First-principles data

Within hybrid DFT (HSE06), Sb substituting for S (site 2 of 3) in Pb6S5Te in P-3m1 (1 in 15) is found to have a theoretical widest gap near the Fermi level of 0.673 eV and a theoretical gap between filled and empty levels of 0.000 eV.

Within SCAN, orthorhombic HfBi2Sb in Cmc2_1, no. 36 is found to have a density of states within about 0.4 eV of the Fermi level of 0.480 states/eV per atom.

Within vdW-DF-cx, tetragonal LaYMg5Cd in P4/mmm, no. 123 (remark: doubtful: it includes the strain energy of another functional's geometry) is found to have a formation energy of -0.13 eV per atom.

The (101) surface of TaRh in P4/mmm (4.6 Å film) was studied in DFT (r2SCAN), where its mean distance to the nearest neighbour equals 2.637 Å, its distance between the film's outermost nuclei equals 2.627 Å and its shortest distance between two atoms equals 2.637 Å.

Within DFT (r2SCAN), orthorhombic CaNiGa2(0 0 1) surface in Cmcm, no. 63 (13.8 Å slab) is found to have a work function of 4.16 eV.

A neutral copper-site vacancy (next to 8 Cu and 4 Ni) in tetragonal RhNiCu6 in P4/mmm, no. 123 (supercell of 32 atoms) was studied in GAM, where its density of states within about 0.4 eV of the Fermi level equals 0.797 states/eV per atom.

Within HISS, the (110) surface of Ca2Ti3O8 in C2/m (15.7 Å film) is found to have an electron affinity of 2.47 eV.

Within DFT (r2SCAN), a (10-10) surface slab of Pd4Cu3Ga2 (~7 Å thick, indexed on the ordered crystal's axes, outermost Cu replaced by Mn) (remark: doubtful) is found to have a spin polarisation near the Fermi level of -0.09 %.

A (100) film of V2Al3 (about 9 Å thick ({310} on the underlying cubic axes), with In for the outermost Al) was studied in hybrid DFT (HSE06), where its theoretical band gap equals 0.00 eV.

Within N12-SX, tetragonal SrCuSeF(1 0 0) surface in P4/nmm, no. 129 (6.0 Å slab) (remark: doubtful: it includes the strain energy of another functional's geometry) is found to have a surface energy of 0.63 J/m².

orthorhombic Cu4In3Sn in Pmm2, no. 25 was studied in OFR2, where its density of states within about 0.4 eV of the Fermi level equals 0.319 states/eV per atom.

A neutral niobium-site vacancy in cubic FeNbF6 in Fm-3m, no. 225 (supercell of 32 atoms) was studied in DFT-PBEsol (remark: doubtful: the result may have an error that comes from the set-up or the analysis), where its largest spin moment on one atom equals 3.588 μB.

orthorhombic BaPb4Se5 in Immm, no. 71 was studied in PET-OMat-S (machine-learned potential) (remark: without LO-TO splitting), where its highest zone-center phonon frequency equals 161 cm⁻¹.

Within rVV10, monoclinic MgY2F8(1 1 0) surface in C2/m, no. 12 (11.0 Å slab) is found to have an electron affinity of 1.96 eV.

Within r²SCAN+SOC, substitutional calcium on the lanthanum site in tetragonal LaCu2Zn4 in I4/mmm, no. 139 (1 in every 4 substituted) is found to have a density of states within about 0.4 eV of the Fermi level of 0.286 states/eV per atom.

Within hybrid DFT (HSE06), V substituting for Zr in Ba2ZrPdO6 in Fm-3m (1 in 4) (remark: doubtful) is found to have a net spin moment of the cell of 0.250 μB and a largest spin moment on one atom of 0.108 μB.

Within DFT (r2SCAN), tetragonal Ca4Co4B3C in I4mm, no. 107 is found to have a formation energy of -0.27 eV per atom.

Neutral nitrogen at an interstitial site in cubic NaTi2O4 in Fd-3m, no. 227 (supercell of 28 atoms) was studied in DFT (LDA), where its density of states within about 0.4 eV of the Fermi level equals 0.328 states/eV per atom.

Within DFT (r2SCAN), hexagonal Hf6CuTe2(10-10) surface in P-62m, no. 189 (19.5 Å slab) is found to have a work function of 3.74 eV.

Within r²SCAN+D3(BJ), monoclinic Hf2Ta2Te3SSe4 in Cm, no. 8 is found to have a density of 7.922 g/cm³, a mean distance to the nearest neighbour of 2.619 Å, a lattice constant a of 12.74 Å, a lattice constant b of 7.317 Å, a lattice constant c of 9.013 Å and a β of the conventional cell of 133.7 °.

A neutral arsenic-site vacancy in cubic Mg4As3 in I-43d, no. 220 (56-atom simulation cell, Mg-rich chemical potentials) was studied in MS0 (remark: doubtful: it includes the strain energy of another functional's geometry), where its formation energy equals -1.65 eV.

Within DFT (r2SCAN), hexagonal Y4ZnC2Bi(11-20) surface in P-6m2, no. 187 (9.1 Å slab) is found to have a density of states within about 0.2 eV of the Fermi level of 0.258 states/eV per atom.

Within hybrid DFT (HSE06), the (100) surface of Cs2NbSeCl5 in I4mm (3.6 Å film) is found to have an electron affinity of 3.82 eV.

The (001) surface of SrNi4P2 in P42/mnm (7.0 Å film) was studied in DFT-PBEsol, where its surface energy equals 1.61 J/m².

A neutral scandium-site vacancy in monoclinic YSc4 in C2/m, no. 12 (supercell of 30 atoms) was studied in hybrid DFT (HSE06), where its density of states within about 0.4 eV of the Fermi level equals 1.337 states/eV per atom.

F substituting for N in θ-TaN in P-6m2 (1 in 18) was studied in HISS, where its density of states within about 0.4 eV of the Fermi level equals 0.080 states/eV per atom.

A neutral aluminum-on-antimony antisite defect (site 1 of 4) in orthorhombic Ga4AlAsSb4 in Imm2, no. 44 (pure-element reservoirs, 30-atom supercell) was studied in DFT (r2SCAN), where its formation energy equals 2.38 eV.

Within HISS, cubic LiSr4B3N6 in Im-3m, no. 229 is found to have a theoretical widest gap near the Fermi level of 3.829 eV and a theoretical gap between filled and empty levels of 3.829 eV.

A (001) film of BiF2Cl (about 14 Å thick (on the ordered crystal's own axes)) was studied in DFT-PBEsol, where its lattice constant a equals 3.849 Å, its lattice constant b equals 9.903 Å, its mean distance to the nearest neighbour equals 2.459 Å and its height between the outermost atoms equals 13.27 Å.

Within MACE-MPA-0+D3(BJ) (machine-learned potential), cubic GaB3N4 in P-43m, no. 215 is found to have a volume of 7.1 Å³ per atom.

Within DFT-PBEsol, tetragonal MnPdGa2 in P4/mmm, no. 123 is found to have a bulk modulus of 156 GPa.

Experimentally, MnCoGe (P63/mmc) has a = 4.067, c = 5.284 Å (neutron diffraction). Within DFT (r2SCAN), Ni2In-type MnCoGe is found to have a lattice constant a of 4.066 Å and a lattice constant c of 5.331 Å.